## orthorhombic NbMo [Cmmm]
DFT (PBE) results
lattice constant a: 3.233 Å
lattice constant b: 4.603 Å
lattice constant c: 4.526 Å
density: 9.311 g/cm³
mean distance to the nearest neighbour: 2.781 Å
shortest distance between two atoms: 2.781 Å

## ferroelectric lithium tantalate [R3c], (11-20)-oriented surface, 5.1 Å thick
DFT (PBE) results
remark: doubtful: it includes the strain energy of another functional's geometry
surface energy: 0.95 J/m2

## Sr4Zr3TiO12 [Im-3m]
DFT (PBE) results
volume: 13.9 Å³/atom

## monoclinic BaSe$_{2}$ (barium diselenide) [C2/c], (010)-oriented surface, 12.0 Å thick
DFT (PBE) results
ionization energy: 3.78 eV

## orthorhombic Sc$_{2}$TaNbO$_{8}$ [Immm], (001)-oriented surface, 10.3 Å thick
DFT (PBE) results
electron affinity: 4.87 eV

## monoclinic ordered AlP$_{0.75}$As$_{0.25}$ [Cm], (010)-oriented surface, 5.9 Å thick
PBE+D3(BJ) results
ionization energy: 5.30 eV

## MgO (magnesium oxide)
revTPSS results
volume: 9.4 Å³/atom
expt.: volume = 9.34 Å³/atom (296 K, diffraction)

## Mg3Au [P63/mmc], (0001) surface, 8.5 Å film
EAM (force field) results
surface energy: 0.34 J/m2

## hexagonal W$_{3}$HfS$_{8}$ [P-6m2], Sb incorporated on the W sublattice ($\mathrm{Sb_{W}}$) (site 2 of 2), 1 out of 9
vdW-DF2 results
density of states within about 0.4 eV of the Fermi level: 0.203 states/eV per atom

## corundum-type indium(III) oxide [R-3c]
DFT (PBE) results
formation energy: -1.56 eV/atom
expt.: formation enthalpy = -925.92 kJ/mol (α, 298 K)

## monoclinic ordered Ga$_{0.5}$Al$_{0.5}$As [Cm], neutral Ga-site vacancy ($\mathrm{V_{Ga}}$) (site 2 of 3), 36-atom supercell, referenced to the pure elements
PBEsol+D3(BJ) results
remark: doubtful: it includes the strain energy of another functional's geometry
formation energy: 3.62 eV

## Ru3Ga [I4/mmm], (100) surface, 5.6 Å film
r2SCAN meta-GGA results
surface energy: 2.61 J/m2

## trigonal HfTe$_{2}$ (hafnium ditelluride) [P-3m1], Cl incorporated on the Te sublattice ($\mathrm{Cl_{Te}}$), 1 out of 18
optB88-vdW results
density of states within about 0.4 eV of the Fermi level: 0.284 states/eV per atom

## tetragonal Zr$_{2}$CO [P4/mmm], neutral Zr-site vacancy ($\mathrm{V_{Zr}}$) (next to 4 C and 2 O), 32-atom host supercell
r2SCAN meta-GGA results
mean outward shift of the defect site's first shell of neighbours: 0.067 Å
largest shift of a host atom: 0.081 Å

## Mg3ZnO4 [R-3m], (11-20) surface, 4.5 Å film
DFT (PBE) results
surface energy: 2.04 J/m2

## monoclinic HfVO$_{4}$ [P2$_{1}$], neutral Li in an interstitial position ($\mathrm{Li_{i}}$), 24-atom host supercell
r2SCAN meta-GGA results
largest shift of a host atom: 0.106 Å